DFT results

formula	space group	system	method	remark	result	measured
GeCrTe3	-	two-dimensional crystal, +3.2% biaxial strain in its plane	DFT (PBE)	-	highest spin moment of any atom 3.515 μB	-
Pb2FeSi2O7	#113	-	DFT (r2SCAN)	-	highest spin moment of any atom 3.600 μB	-
EuIn2Si2	P4mm	+2.4% uniaxial strain along [001]	PW91	-	highest spin moment of any atom 7.021 μB	-
CoZnO2 (cobalt zinc oxide)	#156	+2.4% biaxial strain in the (0001) plane	DFT (PBEsol)	-	highest spin moment of any atom 2.529 μB; E_strain 7.388 meV per atom; avg. in-plane stress (+ = tension) 3.873 GPa	-
chromic chloride	#148	on the lattice of CrBr3	r2SCAN+rVV10	-	highest spin moment of any atom 2.765 μB	unstrained CrCl3 (hexagonal): ordered moment = 2.7 μB (for Cr, neutron diffraction)
Pb2TiTaO6 (lead titanium tantalum oxide)	#123	+1.6% uniaxial strain along [110]	DFT (LDA)	doubtful	highest spin moment of any atom 0.000 μB	-
alpha-MnTe	P63/mmc	-	DFT (PBE)	-	highest spin moment of any atom 4.076 μB	ordered moment = 5 μB (NiAs type, for Mn)
Ba2TiRuO6 (barium titanium ruthenium oxide)	#123	+1.5% biaxial strain in the (100) plane	rSCAN	doubtful	highest spin moment of any atom 1.423 μB	-
Li4VF8	P2	-	PBE+U	-	highest spin moment of any atom 0.990 μB	-
Ba2SrNi2O6 (barium strontium nickel oxide)	#139	-	DFT (r2SCAN)	-	highest spin moment of any atom 1.040 μB	-
Bi2FeAlO6 (bismuth iron aluminum oxide)	#146	-	WC	not the ground state	highest spin moment of any atom 3.657 μB	-
β-Fe2PO5	#141	-	DFT (PBEsol)	-	highest spin moment of any atom 3.699 μB	Fe2PO5 (Pnma): ordered moment = 4.22 μB (for Fe, the larger of two iron sites, at 12.1 K)
GeMoTe3	-	sheet	DFT (PBEsol)	doubtful	highest spin moment of any atom 0.000 μB; DOS near E_F (about ±0.2 eV) 0.546 states/eV per atom; DOS spin polarization near E_F 67.32 %	-
rutile-type vanadium difluoride	-	+1% biaxial strain in the (001) plane, other dimensions held	HSE03	-	highest spin moment of any atom 2.732 μB	-
intermetallic V7Cr2Ni6	#10	-	DFT (PBE)	-	highest spin moment of any atom 0.000 μB	-
manganese metatitanate	#161	+3% biaxial strain in the (0001) plane, other dimensions held	mBJ	-	highest spin moment of any atom 4.491 μB	unstrained MnTiO3 (R3c): ordered moment = 3.9 μB (for Mn, 2 K, neutron diffraction)
EuSrTi2O6 (europium strontium titanium oxide)	#121	-1% biaxial strain in the (100) plane	DFT (PBEsol)	-	highest spin moment of any atom 6.429 μB; E_strain 2.973 meV per atom; avg. in-plane stress (+ = tension) -3.876 GPa	-
NaCrSe2 (sodium chromium selenide)	#166	-	PBE+U	-	highest spin moment of any atom 3.308 μB	ordered moment = 2.36 μB (for Cr, powder neutron diffraction)
intermetallic LuNiBi	#216	on the lattice of LuNiSb	DFT (LDA)	-	highest spin moment of any atom 0.000 μB	-
Lu3Ni2Ge3 (lutetium nickel germanide)	#63	-	DFT (PBE)	-	highest spin moment of any atom 0.000 μB	-
EuIn2As2 (europium indium arsenide)	#194	+2% uniaxial strain along [1-100]	DFT (r2SCAN)	-	highest spin moment of any atom 6.835 μB	-
theophrastite (H2NiO2)	-	at 1 GPa	r2SCAN+rVV10	-	highest spin moment of any atom 1.685 μB	H2NiO2 (beta, brucite type, P-3m1) at ambient pressure: ordered moment = 2 μB (powder, for Ni, neutron diffraction)
iron monosilicide	#12	-	hybrid DFT (HSE06)	-	highest spin moment of any atom 2.405 μB	-
Cd2V3NiO8 (cadmium vanadium nickel oxide)	#2	-	DFT (r2SCAN)	-	highest spin moment of any atom 1.810 μB	-